RPBE run on rhombohedral Ca2N in R-3m finished: K0 = 32 GPa; vs observed: bulk modulus = 45 GPa (synchrotron powder XRD in a diamond-anvil cell at room temperature)
PBE+D3, Reuss's bound, as under hydrostatic pressure run on ferroelectric NaNO2 finished: K0 = 26 GPa; vs observed: bulk modulus = 21.9 GPa (single crystal, diamond-anvil single-crystal XRD)
PBE+D3 run on zinc-blende GaSb finished: elastic tensor component C33 = 78.7 GPa, elastic tensor component C44 = 39.5 GPa, elastic tensor component C66 = 39.5 GPa; vs observed: C44 = 43.3 GPa (cubic, 298 K)
optB88-vdW run on SnNb2C MAX phase finished: orientation-averaged shear modulus G = 78.7 GPa, polycrystalline Young's modulus E = 203 GPa, aggregate Poisson's ratio = 0.291, elastic tensor component C11 = 249 GPa, elastic tensor component C12 = 99.7 GPa, elastic tensor component C13 = 129 GPa; vs observed: Young's modulus = 216 GPa
r2SCAN run on monoclinic K2Si2O5 in Cc finished: calculated bandgap = 5.10 eV
r²SCAN+rVV10 run on orthorhombic BaV2O6·H2O in P2_12_12_1 finished: atomization energy per atom = 5.49 eV per atom
SCAN run on wurtzite MgTe finished: enthalpy of formation = -0.99 eV per atom; vs observed: formation enthalpy = -208 kJ/mol (wurtzite (B4), 298 K)
PBE run on Be4Si2O7(OH)2 in Cmc21 finished: enthalpy of formation = -2.46 eV per atom
rev-vdW-DF2 run on rhombohedral B4C finished: sound velocity, longitudinal = 13.6 km s⁻¹, vT = 8.39 km s⁻¹, Debye temperature θD = 1409 K; vs observed: longitudinal speed of sound = 14.14 km/s (polycrystal, ultrasonic), transverse speed of sound = 8.9 km/s (polycrystal, ultrasonic), Debye temperature = 1300 K (rhombohedral)
HSE06 run on smithsonite (ZnCO3) in R-3c finished: mean atomic volume = 9.5 A^3/atom; vs observed: volume = 9.39 Å³/atom (diffraction)
LDA run on LaB4 in P4/mbm finished: unit-cell parameter a = 7.212 angstrom, unit cell dimension c = 4.126 angstrom; vs observed: a = 7.324, c = 4.181 Å
PBE+U run on schafarzikite (FeSb2O4) finished: mean atomic volume = 16.8 A^3/atom; vs observed: volume = 15.60 Å³/atom (diffraction)
PBEsol run on fluorite CdF2, on the r2SCAN structure (remark: on the structure from r²SCAN) finished: high-frequency relative permittivity = 2.91; vs observed: electronic permittivity = 2.4
rVV10 run on distorted rutile MoO2 finished: enthalpy of formation = -2.13 eV per atom; vs observed: formation enthalpy = -588 kJ/mol (298 K)
AM05 run on Mn3Si in Fm-3m finished: m_spin(Mn) = 1.90 Bohr magnetons; vs observed: ordered moment = 1.72 μB (DO3, for Mn, B site)
optB88-vdW run on spinel In2CdO4 in Fd-3m finished: mean atomic volume = 14.2 A^3/atom; vs observed: volume = 13.75 Å³/atom (diffraction)
B3LYP run on cubic AlN in F-43m (remark: without LO-TO splitting) finished: highest optical phonon frequency at Γ = 650 1/cm; vs observed: AlN (F-43m): highest zone-centre phonon = 646 cm⁻¹ (film, infrared spectroscopic ellipsometry)
optB88-vdW run on rhombohedral YbNaS2 in R-3m finished: mean atomic volume = 22.1 A^3/atom; vs observed: volume = 22.07 Å³/atom (diffraction)
r²SCAN0 run on orthorhombic CdGdCsSe3 in Cmcm, on the r2SCAN+rVV10 structure finished: calculated min. direct gap = 4.08 eV; vs observed: band gap = 2.54 eV (single crystal, (001) face)
MS2 run on rhombohedral KBO2 in R-3c finished: mean atomic volume = 14.3 A^3/atom; vs observed: volume = 14.37 Å³/atom (diffraction)
vdW-DF2 run on cubic Mo in Im-3m finished: orientation-averaged shear modulus G = 104 GPa, polycrystalline Young's modulus E = 269 GPa, aggregate Poisson's ratio = 0.301, elastic tensor component C11 = 400 GPa, elastic tensor component C12 = 139 GPa, elastic tensor component C13 = 139 GPa; vs observed: shear modulus = 123 GPa (isotropic-solid value), Young's modulus = 324 GPa (bcc), Poisson's ratio = 0.3 (bcc, 298 K), C11 = 463.7 GPa (bcc, 298 K), C12 = 176 GPa (single crystal, 293 K, ultrasonic)
LAK run on orthorhombic LuSi in Cmcm finished: enthalpy of formation = -0.75 eV per atom
HSE06+D3 run on zinc-blende InP in F-43m (remark: of the electrons alone, at long wavelengths) finished: index of refraction (n) = 2.98, Δn = 0.000; vs observed: refractive index = 3.45 (at the band-gap energy)
HSE06 run on GaInO3 II, on the r2SCAN structure finished: calculated bandgap = 3.28 eV; vs observed: GaInO3 (β-Ga2O3 type, C2/m): band gap = 3.3 eV (approximate)
B3LYP run on tetragonal Tl2TeBr6 in P4/mnc finished: calculated min. direct gap = 3.48 eV; vs observed: optical gap = 2.06 eV (optical)
PBE+D3 run on hexagonal close-packed Tm (remark: 4f moments left out) finished: m_spin(Tm) = 0.00 Bohr magnetons; vs observed: ordered moment = 7 μB (hexagonal, for Tm, neutron diffraction)
SCAN run on zircon-type VErO4 finished: enthalpy of formation = -3.32 eV per atom
BLYP run on cubic Cd4As2I3 in Pa-3 finished: unit-cell parameter a = 13.696 angstrom; vs observed: a = 12.993 Å (diffraction)
PBEsol run on chalcopyrite ZnSiP2 in I-42d finished: unit-cell parameter a = 5.353 angstrom, unit cell dimension c = 10.444 angstrom; vs observed: a = 5.399, c = 10.435 Å (chalcopyrite, single crystal, 298 K, mean of two crystals)
r2SCAN run on InF3 in R-3c finished: enthalpy of formation = -2.80 eV per atom; vs observed: formation enthalpy = -1189.9 kJ/mol (298 K)
r2SCAN run on rutile RuO2 finished: unit-cell parameter a = 4.497 angstrom, unit cell dimension c = 3.110 angstrom; vs observed: a = 4.51, c = 3.11 Å (tetragonal)
r2SCAN run on c-In2O3, on the r2SCAN+rVV10 structure finished: high-frequency relative permittivity = 4.30; vs observed: electronic permittivity = 4.08 (single crystal)